With rev-vdW-DF2, we obtain for MoReIrGe [F-43m] (on the lattice of MoMnIrGe) an electronic density of states near the Fermi level (within about 0.2 eV) of 0.983 states/eV per atom and an average Fermi velocity of 2.899 10⁵ m/s. With vdW-DF-cx, we obtain for Nb3WFe2 [P4/mmm] (spins alternating (100) planes) (remark: doubtful: it includes the strain energy of another functional's geometry) an E − EFM (reference started ferromagnetic) of 9.59 meV per Fe atom. Calculations on Ba2NaO6At [Fm-3m] with PET-MAD-S 1.6 (machine-learned potential) yield a cell volume per atom of 15.3 Å³/atom. Calculations on ZrNH [F-43m] with hybrid DFT (HSE06) yield a computed electronic band gap of 2.74 eV. With LAK, we obtain for CoCaGe [P4/nmm] (at 9 GPa) a computed electronic band gap of 0.00 eV. With DFT (r2SCAN), we obtain for Cd3S2Te [Cm] (+4.5% biaxial strain in the (001) plane) a reciprocal of the direction-averaged inverse hole effective mass of 0.500 m_0 and a direction-averaged in-plane stress σip (positive for tension) of 3.604 GPa. Calculations on WCl6 [R-3] (at 3 GPa) with vdW-DF-C09 (remark: doubtful) yield a conduction-band effective mass of 0.92 m_0. With DFT (r2SCAN), we obtain for R-Nb2O5 (+2% biaxial strain in the (010) plane) a conduction-band effective mass of 0.74 m_0. Experiment gives unstrained Nb2O5 (phase not stated) an electron mass of 3 m_e (density-of-states). With PET-MAD-S 1.6 (machine-learned potential), we obtain for BiPt2N3 [P21] a polycrystalline shear modulus in the Voigt-Reuss-Hill approximation of 35.09 GPa, an E_Hill of 93.48 GPa, a Voigt-Reuss-Hill Poisson ratio ν_VRH of 0.332, a longitudinal sound speed in the polycrystalline material of 3.502 km/s, a shear sound speed (polycrystalline) of 1.757 km/s and a θD from elastic constants of 234.8 K. With DFT (r2SCAN), we obtain for Pt4Zr2HfAs4 [I-42m] a computed electronic band gap of 0.45 eV. With DFT (r2SCAN), we obtain for RuSb [Pnma] (+1.6% biaxial strain in the (010) plane) a longest Sb bond length in the first coordination shell of 2.738 angstrom and a relative change in the (010) interplanar spacing of -2.778 %. With MACE-MPA-0+D3(BJ) (machine-learned potential), we obtain for La3NOS2 [C2/m] a cell volume per atom of 22.4 Å³/atom. Calculations on Zn3Cu2PdSc2Hf [Amm2] (-1.5% biaxial strain in the (001) plane) with DFT (r2SCAN) yield a cell volume per atom of 16.1 Å³/atom. Calculations on Cu2ZnGeSe4 [Pmn21] with hybrid DFT (HSE06) yield a computed minimum direct energy gap of 0.976 eV and a median optical transition energy of 5.117 eV. When Cu2ZnGeSe4 (I-4) is measured, the band gap is 1.38 eV (powder, diffuse reflectance). Calculations on rhodochrosite (MnCO3) [R-3c] (+1% uniaxial strain along [0001]) with DFT (r2SCAN) yield a conduction-band effective mass of 1.39 m_0. With DFT (PBEsol), we obtain for SnCd4S4Te [R3m] an E_f of -0.45 eV/atom.